When Ba₂BiO₆Ta in P4/mmm, no. 123 (under 4 GPa pressure) is calculated with CHGNet 0.3.0 (machine-learned potential), the volume per atom is 15.9 Å³ per atom.
We ran CHGNet 0.3.0 (machine-learned potential) on Co in Fm-3m and found that its volume per atom is 10.8 Å³ per atom. When it is measured, the volume is 11.13 Å³/atom (291 K, diffraction).
When zeta′-Ag₂Ga (under 6 GPa pressure) is calculated with DFT (PBEsol), the computed energy band gap is 0.00 eV.
We ran PET-OMat-S (machine-learned potential) on nickel disilicide in Fm3̄m, no. 225 and found that its modulus of rigidity (Hill average) is 39.22 GPa, its polycrystalline Young's modulus (Hill) is 107.7 GPa, its elastic stiffness c11 is 178.3 GPa, its elastic stiffness c12 is 122.8 GPa, its elastic stiffness c44 is 49.44 GPa and its VRH Poisson's ratio is 0.373.
When SbInS2Te in Imm2 is calculated with PET-OMAD-S (machine-learned potential), the softest optical mode frequency at q = 0 (negative if unstable) is -91.70 1/cm.
We ran MACE-MPA-0 (machine-learned potential) on O₄TiV in Cm, no. 8 (ε_[010] = +3%, uniaxial) and found that its volume per atom is 12.3 Å³ per atom.
When cubic perovskite barium ruthenium trioxide in Pm3̄m, no. 221 is calculated with DFT (PBE), the theoretical density is 7.203 g/cm^3, the average nearest-neighbor distance is 2.188 Å, the a-axis length is 4.042 Å and the mean Ba-site bond distance (CN = 5) is 2.858 Å. When it is measured, a = 4.006 Å (powder X-ray diffraction).
When TaW₂ in Fmmm, no. 69 (under biaxial strain of +1.5% in the (001) plane, other dimensions fixed) is calculated with r2SCAN meta-GGA, the mean density of states in a window of roughly ±0.2 eV centred on EF is 0.459 states/eV per atom, the average Fermi velocity is 7.274 10⁵ m/s, the ΔE vs. the undeformed cell is 13.79 meV per atom and the direction-averaged in-plane stress σip (positive for tension) is 8.504 GPa.
When ordered NbW₀.₅Mo₀.₅O₄ in Pmmm, no. 47 is calculated with DFT (PBEsol), the volume per atom is 11.2 Å³ per atom.
We ran PET-OMat-S (machine-learned potential) on Fe₂Mn in P3̄m1, no. 164 (remark: not the ground state) and found that its elastic stiffness c44 is 52.01 GPa.
We ran DFT (PBEsol) on Cd2Mg2S3Se in P3m1 and found that its CBM effective mass is 0.18 m₀.
When InVSe4 in P21/c (-0.5% uniaxial strain along [010]) is calculated with DFT (PBEsol), the a-axis length is 6.274 Å, the unit cell dimension b is 6.313 Å, the unit-cell edge length c is 6.369 Å, the theoretical density is 6.344 g/cm^3, the average nearest-neighbor distance is 2.506 Å and the shortest center-to-vertex distance in the Se coordination polyhedron is 2.441 Å.
When CHfSiV in R3m, no. 160 is calculated with DFT (PBEsol), the net magnetic moment μ is 0.09 μB/atom.
When a 2D slab of platinum ditelluride is calculated with DFT (PBE), the ionization potential (IP) is 4.24 eV.
When zincblende mercury(II) selenide is calculated with DFT-LDA, the volume per atom is 28.0 Å³ per atom. Experimentally, it has a volume of 28.07 Å³/atom (diffraction).
When CO₈Si₂Sn in C2, no. 5 ((010)-plane biaxial strain: +1.5%) is calculated with HSE06@PBE, the computed minimum direct band gap is 4.736 eV.
We ran DFT (PBE) on Cr₃NSn in R3̄m, no. 166 and found that its E_f is -0.15 eV per atom.
When GaN₂Y in Pmc2₁, no. 26 is calculated with DFT-LDA, the CBM effective mass is 0.25 m₀.
We ran PBE+D3(BJ) on PSe₂Te₂V in P2/m, no. 10 and found that its E_f is -0.22 eV per atom.
We ran DFT (PBEsol) on dhcp aluminium in P6₃/mmc, no. 194 ((0001)-plane biaxial strain: +3%) and found that its mean density of states in a window of roughly ±0.2 eV centred on EF is 0.421 states/eV per atom, its average Fermi velocity is 12.72 10⁵ m/s, its ΔE vs. the undeformed cell is 13.24 meV per atom and its direction-averaged in-plane stress σip (positive for tension) is 3.178 GPa.
We ran rigid-ion Morse (force field) on ordered Ba₀.₅Ca₀.₅TiO₃ in Imm2, no. 44 ((001)-plane biaxial strain: +1%) (remark: doubtful) and found that its ΔE vs. the undeformed cell is 2.624 meV per atom and its direction-averaged in-plane stress σip (positive for tension) is 3.406 GPa.
When rutile titanium(IV) oxide in P4₂/mnm, no. 136 (ε_[001] = +2%, uniaxial) is calculated with DFT (PBEsol), the ΔE vs. the undeformed cell is 4.734 meV per atom and the tension-positive uniaxial stress is 7.276 GPa.
We ran PBE+D3 on ordered ZnS₀.₅Se₀.₂₅Te₀.₂₅ in P3m1, no. 156 and found that its CBM effective mass is 0.14 m₀.
We ran r2SCAN meta-GGA on C₄DyLaRu₆ in P6/mmm, no. 191 ((112̄0)-plane biaxial strain: +2.4%) and found that its net magnetic moment μ is 0.41 μB/atom.